Formula	Symmetry	System	Method	Remark	Result	observed
yttrium scandium indium nitride Y₃Sc₂InN₆	Pmm2	V_N⁰ center (site 4 of 6), 24-site supercell, all Δμ = 0 relative to the elemental phases	PBEsol	-	formation energy 2.42 eV	-
titanium selenide TiSe₂	-	Hf_Ti center in a sheet, 25% Hf substitution	RPBE+SOC	-	work function 5.23 eV	-
ReSTe	F-43m	(0 0 1) slab, 10.2 Å slab	PBE	-	surface energy 0.49 J/m²	-
InSc3O6	R3	-	PBEsol	-	volume 11.8 Å³ per atom	-
WVSe₃S	-	2D form	PBE	doubtful: it includes the strain energy of another functional's geometry	energy of mixing from WVS4 and WVSe4 as such sheets -0.866 meV/atom	-
hafnium titanium nitride HfTiN	Pmn2₁	(0 1 0) slab, 10.4 Å slab	PET-OMAD-S (machine-learned potential)	-	surface energy 2.38 J/m²	-
WMoS₃Se	Cm	2D form, 2-layer slab	HSE06@PBE	-	theoretical band gap 1.64 eV	-
tetragonal SiS2	I-42d	(110) surface, 9.7 Å film	PBEsol	-	ionization energy 6.71 eV	-
Hf₂CN	R-3m	V_N⁰ center, 28-site supercell, all Δμ = 0 relative to the elemental phases	rev-vdW-DF2	doubtful: it includes the strain energy of another functional's geometry	formation energy 3.80 eV	-
vanadium rhenium silicide VReSi₄	-	(100) slab, ~8 Å thick ({001} of the parent tetragonal lattice), outermost Si replaced by Sn	PBE	-	density of states within about 0.2 eV of the Fermi level 0.667 states/eV per atom	-
ThAg2	P6/mmm	(10-11) surface, 10.3 Å film	r²SCAN+D3(BJ)	-	density of states within about 0.2 eV of the Fermi level 0.774 states/eV per atom	-
TaWGe₂Si₂	Amm2	-	PBEsol	-	density of states within about 0.2 eV of the Fermi level 0.250 states/eV per atom	-
Zr2SiGeO8	Pmmm	-	PBEsol	-	volume 10.9 Å³ per atom	-
titanium oxide TiO₂	Pnma	(0 0 1) slab, 9.1 Å slab	WC	-	ionization energy 6.25 eV	TiO2 (P42/mnm): ionisation energy 7.36 eV (single crystal, (001) face, photoelectron spectroscopy)
Co2PdPt3Ni2	Amm2	-	rVV10	doubtful: it includes the strain energy of another functional's geometry	energy of mixing from CoPt2Ni and CoPd2Ni in the Cmmm structure -3.974 meV/atom	-
pyrite-type PdSb₂	-	(0 0 1) slab, 9.7 Å slab	PBEsol	doubtful: the cells may differ in a second way, such as a distortion that only some of them made, so their differences needn't come from the stated change	work function 4.33 eV	-
Ba₃Sr intermetallic	Fm-3m	-	r2SCAN	-	transverse speed of sound in a polycrystal 1.300 km/s; elastic Debye temperature 108.1 K	-
indium gallium arsenide InGa₄As₅	Imm2	(1 0 0) slab, 4.1 Å slab	WC	doubtful: it includes the strain energy of another functional's geometry	surface energy 0.54 J/m²	-
Ge₂BiSbTe₅	Cm	(0 1 0) slab, 9.1 Å slab	PET-OMat-S (machine-learned potential)	-	surface energy 0.13 J/m²	-
SiSn	Pmma	(0 0 1) slab, hydrogen-terminated film, 12.1 Å thick	PBE	-	electron affinity 3.94 eV	-
AlB2N3	Imm2	-	PET-OMAD-S+D3(BJ) (machine-learned potential)	-	formation energy -1.26 eV per atom	-
niobium vanadium nitride NbVN₂	P-6m2	-	PBE	-	lattice constant a 2.866 Å; lattice constant c 5.532 Å	-
Y₂Sc₂AlPN₄	Imm2	(0 1 0) slab, 4.5 Å slab	PBE	doubtful: it includes the strain energy of another functional's geometry	surface energy 0.93 J/m²	-
InScO3	C2/m	(001) surface, 19.7 Å film	PBEsol	-	electron affinity 3.71 eV	-